Calculated properties

AgBaSeF (P4/nmm) by rev-vdW-DF2 => atomic volume 22 Å^3/atom
Sr-Nd-Sn compound Sr3Nd2Sn4 (P2_1/c) by DFT (r2SCAN) => atomic volume 34 Å^3/atom
W-Al compound W7Al (Im-3m) by DFT (r2SCAN) => atomic volume 16 Å^3/atom
palladium(II) selenide (PdSe) (P4_2/mmc) by DFT (r2SCAN) => atomic volume 22 Å^3/atom; vs expt.: PdSe (P42/mbc): volume = 19.50 Å³/atom (153 K, diffraction)
CsCuO2 (cesium copper oxide) (Cmcm) by hybrid DFT (HSE06) => atomic volume 22 Å^3/atom; vs expt.: volume = 21.59 Å³/atom (diffraction)
TiVO4 (titanium vanadium oxide) (Cmmm) by r2SCAN+U => atomic volume 10 Å^3/atom
Sr5Ge3 (strontium germanide) (I4/mcm) by DFT (r2SCAN) => atomic volume 33 Å^3/atom; vs expt.: volume = 32.61 Å³/atom (298 K, diffraction)
wurtzite-derived zinc silicon nitride by r2SCAN+rVV10 => atomic volume 10 Å^3/atom
Al3SnO6 (aluminum tin oxide) (R-3) by DFT (r2SCAN) => atomic volume 11 Å^3/atom
Sc6As5Te (P6_3/mmc) by DFT (r2SCAN) => atomic volume 21 Å^3/atom
Co2RuAl (Fm-3m) by DFT (r2SCAN) => atomic volume 12 Å^3/atom
LaAg3S3 (lanthanum silver sulfide) (R-3) by hybrid DFT (HSE06) => atomic volume 23 Å^3/atom
Y2InSi2 (yttrium indium silicide) (P4/mbm) by optB86b-vdW => atomic volume 22 Å^3/atom
SrAg8Al4 (I4/mmm) by DFT (r2SCAN) => atomic volume 18 Å^3/atom
Sc-Zr-Ni-Sn compound ScZrNi2Sn2 (R3m) by DFT (r2SCAN) => atomic volume 19 Å^3/atom
Zn5SeS4 (I-4) by r2SCAN+rVV10 => atomic volume 20 Å^3/atom
germanium monoxide (GeO) (P2_12_12_1) by DFT (r2SCAN) => atomic volume 15 Å^3/atom
CuCd3InS5 (copper cadmium indium sulfide) (P1) by DFT (r2SCAN) => atomic volume 24 Å^3/atom
KTaCl6 (C2/c) by r2SCAN+rVV10 => atomic volume 26 Å^3/atom
Cu3Au-type Zn3Mn by DFT (r2SCAN) => atomic volume 14 Å^3/atom; vs expt.: volume = 14.38 Å³/atom (diffraction)
wurtz-kesterite ZnLi2GeSe4 by DFT (r2SCAN) => atomic volume 23 Å^3/atom; vs expt.: volume = 23.15 Å³/atom (296 K, diffraction)
NbTcBe4 (P63mc) by DFT (r2SCAN) => atomic volume 11 Å^3/atom
Sm2MgPtO6 (P21/c) by DFT (r2SCAN) => atomic volume 12 Å^3/atom
Sc6Co2H (P21/c) by DFT (r2SCAN) => atomic volume 18 Å^3/atom